Calculated properties

When Ca3Ir2 in R-3 is calculated with DFT (r2SCAN) (remark: the magnetic order is undecided), the maximum on-site magnetic moment is 0.19 Bohr magnetons, the spontaneous magnetization is 0.05 T and the spin polarization ratio at the Fermi energy (absolute value) is 31 %.
We ran DFT (r2SCAN) on the (213) Ge1 Ru4 Sn1 Ta2 surface in I4_1/amd and found that its work function is 4.3 eV.
When N4 O1 Sr4 U1 in I4/m (face: (0 0 1)) is calculated with DFT (r2SCAN), the {001} Wulff area fraction is 39 %.
When PbCdBr4 in P2/c is calculated with hybrid DFT (HSE06), the calculated minimum direct band gap is 3.99 eV.
We ran r2SCAN+U on Bi4 Fe8 O19 in P2/m and found that its V/N is 13 Å^3/atom.
When In3 Se6 Y1 in R3 is calculated with r2SCAN+rVV10, the ΔH_f is -1.0 eV atom⁻¹.
We ran r2SCAN+rVV10 on Bi3 Mn2 S8 Sb1 in Cm and found that its shear modulus of elasticity is 16 GPa and its Young's modulus is 42 GPa.
When the (001) Cu2 Ra1 S4 Th1 surface in C2/m is calculated with DFT (r2SCAN), the IP is 2.3 eV.
When Cr1 O5 Ti1 in Pnma is calculated with r2SCAN+U, the V/N is 14 Å^3/atom.
When the (001) Al7 Ga1 N8 surface in Cm is calculated with DFT (r2SCAN), the surface energy is 2.3 J/m².
We ran hybrid DFT (HSE06) on As6 Cs1 Ge1 Na1 Si5 in P2_1/m and found that its calculated E_g is 1.9 eV.
We ran hybrid DFT (HSE06) on Ni3 O8 V2 in R-3m and found that its calculated minimum direct band gap is 4.26 eV, its ρ_calc is 4.87 g/cm³ and its energy relative to competing phases is 19 meV per atom. Experiment gives Ni3 O8 V2 (Cmce) a density of 4.86 g/cm³ (powder, X-ray density, X-ray and neutron diffraction). Experiment gives Ni3 O8 V2 (Kagome staircase, commensurate antiferromagnetic state, Cmce) a band gap of 2.35 eV (single crystal, 1.6 K, optical absorption).
When Bi1 Cu2 S4 Sb1 in Pmn2_1 (scheme: MBD-FI, parts: layers) is calculated with HSE06+MBD-FI (on r2SCAN+D4's structures), the interlayer binding energy (HSE06+MBD-FI) is 54.8 meV/Å^2.
When the (0001) surface of W2RuN in P63/mmc is calculated with DFT (r2SCAN), the surface energy is 2.0 J/m².
When the (001) surface of Ta8Pt2C7 in P4/mmm is calculated with DFT (r2SCAN), the DFT-r2SCAN adsorption energy of atomic fluorine is -1.58 eV.
We ran hybrid DFT (HSE06) on Be4 Se3 Te1 in I-42m and found that its calculated minimum direct band gap is 3.11 eV.
When Ir8 Pb1 W1 in I4/mmm is calculated with DFT (r2SCAN), the V/N is 17 Å^3/atom.
When Fe3 Si2 V3 in R32 is calculated with DFT (r2SCAN), the ρ_calc is 6.58 g/cm³, the energy relative to competing phases is 117 meV per atom, the E_coh is 4.96 eV atom⁻¹ and the Fermi-level density of states is 0.68 per eV per atom.
When InPO4 in I41/amd is calculated with DFT (r2SCAN), the ρ_calc is 5.28 g/cm³ and the E_coh is 5.07 eV atom⁻¹. In experiments on InPO4 (orthorhombic, Cmcm), the density is 4.828 g/cm³.
We ran rev-vdW-DF2 on As3 K2 Th2 in R-3m and found that its ΔH_f is -1.0 eV atom⁻¹.
When Fe1 La1 Si2 in Cmcm (elements: metals) is calculated with DFT (r2SCAN), the minimum site-exchange energy of two unlike atoms is 1.41 eV.
When Lu3 O24 P1 V8 in P1 is calculated with hybrid DFT (HSE06), the ΔH_f is -2.7 eV atom⁻¹.
When Al1 Cu1 Mg3 Te5 in C222 is calculated with r2SCAN+rVV10, the shear modulus of elasticity is 17 GPa and the Young's modulus is 45 GPa.
When the (010) Ac2 Hf1 Mg1 S6 surface in P2_1/c is calculated with r2SCAN+rVV10, the surface energy is 0.9 J/m².
When O6 Sc1 Ti8 in P-3m1 is calculated with DFT (r2SCAN), the V/N is 11 Å^3/atom.
When Al2 Li1 Sb1 Te2 in Cmc2_1 is calculated with r2SCAN+rVV10, the shear modulus of elasticity is 17 GPa and the Young's modulus is 44 GPa.
We ran hybrid DFT (HSE06) on Al23 B8 N32 Sn1 in P1 and found that its calculated E_g^SOC is 1.96 eV.
We ran DFT (r2SCAN) on Co3 Fe1 in Pm-3m and found that its bulk modulus K is 202 GPa.
When Cu27 Mn4 Ta1 in R3m is calculated with DFT (r2SCAN) (remark: the magnetic order is undecided), the magnetic moment per atom is 0.0 μB/atom.
When Ir22 Nb7 Zn7 in C2/m is calculated with DFT (r2SCAN), the ΔH_f is -0.5 eV atom⁻¹.
When Co8 Cu6 Ni1 in P-3m1 is calculated with DFT (r2SCAN) (remark: the magnetic order is undecided), the maximum on-site magnetic moment is 1.98 Bohr magnetons, the spontaneous magnetization is 1.08 T, the spin polarization ratio at the Fermi energy (absolute value) is 50 % and the energy change from FM to the most stable non-FM ordering is 0.0 meV per magnetic atom.
When the (10-10) Ba3 Ir1 surface in P6_3/mcm is calculated with DFT (r2SCAN), the DFT-r2SCAN adsorption energy of atomic hydrogen is -0.52 eV, the E_ads of CO (r2SCAN) is -1.68 eV and the difference in adsorption energy (H minus CO) at the r2SCAN level is 1.16 eV.